First-principles data

At the HSE06+D3(BJ) level, C10H6N2O4 [P-1, #2] (at 4.5 GPa) (remark: doubtful: the cell isn't fully relaxed) shows a volume of 8 Å³/atom. Measurements on C10H6N2O4 (P-1) at ambient pressure find a volume of 10.78 Å³/atom (diffraction).
According to EAM (force field), Cu3 Mg1 [Pmmn, #59] (remark: doubtful: it relaxed to a cell whose proportions differ from the given one's by over 8%) has a volume of 15 Å³/atom.
According to SevenNet-l3i5 (machine-learned potential), Lu2 Nb1 O8 Ta1 [P2, #3] has a volume of 12 Å³/atom.
According to DFT-PBEsol, HgSnBi2 [Fm-3m] (at 1.5 GPa) has a volume of 27 Å³/atom.
At the rVV10 level, C3 I3 N3 [R-3c, #167] (at 3 GPa) shows a volume of 19 Å³/atom.
According to r2SCAN+rVV10, Sr2Co2In [Immm] (spins alternating (001) planes) has a volume of 25 Å³/atom.
At the DFT-r2SCAN level, UO3 (uranium trioxide) [P6/mmm, #191] shows a volume of 14 Å³/atom. In the lab, UO3 (Pm-3m) shows a volume of 18.06 Å³/atom (diffraction).
At the SevenNet-0 (machine-learned potential) level, Co2 Nb2 Ti1 W1 [I4mm, #107] (+1.5% biaxial strain in the (001) plane) shows a volume of 15 Å³/atom.
According to PET-OMAD-S (machine-learned potential), Ge1 Ta1 [Fm-3m, #225] has a volume of 18 Å³/atom.
At the SevenNet-l3i5 (machine-learned potential) level, MnSn2 [I4/mcm] (+2.4% uniaxial strain along [001]) shows a volume of 20 Å³/atom. As measured, unstrained MnSn2 (I4/mcm) has a volume of 20.13 Å³/atom (diffraction).
According to DFT-PBEsol, As3 Ga5 N1 P1 [P1, #1] (P1 order with 45% unlike pairs) (remark: doubtful: it relaxed to a cell whose proportions differ from the given one's by over 8%) has a volume of 19 Å³/atom.
At the DFT-r2SCAN level, Ba6 Mo1 O12 W1 [R-3, #148] (-2% biaxial strain in the (10-10) plane) shows a volume of 18 Å³/atom.
According to DFT-PBEsol, Al1 Co3 Ti2 [P4/mmm, #123] (-0.75% biaxial strain in the (001) plane) has a volume of 12 Å³/atom.
At the r2SCAN+D3(BJ) level, Ga2 Mg2 S5 [P-3m1, #164] (-2% biaxial strain in the (0001) plane) shows a volume of 19 Å³/atom.
According to PET-MAD-S 1.6 (machine-learned potential), Ge4 Ir1 Pd2 [P-1, #2] (-2% uniaxial strain along [001]) has a volume of 17 Å³/atom.
According to DFT (LDA), B2 In1 O6 Tl1 [R-3, #148] (-1% biaxial strain in the (11-20) plane) has a volume of 11 Å³/atom.
According to rMS-RPBEl, Cu2 F6 Ti1 [P-31m, #162] has a volume of 13 Å³/atom.
At the BEEF-vdW level, Ti3CrAl2C2 [P3m1] shows a volume of 13 Å³/atom.
At the rev-vdW-DF2 level, Au2SiO3 [P21/m] shows a volume of 14 Å³/atom.
At the PET-OMat-S (machine-learned potential) level, Al1 La2 Si1 [Amm2, #38] (-3% biaxial strain in the (010) plane) shows a volume of 26 Å³/atom.
At the DFT-PBEsol level, FePt6Ni [P4/mmm] shows a volume of 14 Å³/atom.
At the r2SCAN+rVV10 level, HfW4Se5Te5 [P3m1] shows a volume of 24 Å³/atom.
According to DFT-r2SCAN, Ca6 Si5 Sn1 Sr6 [P-6, #174] (+1.5% biaxial strain in the (0001) plane) has a volume of 32 Å³/atom.
According to r2SCAN+rVV10, C4H2N2S4 [P21/c, #14] (at 4.5 GPa) has a volume of 12 Å³/atom.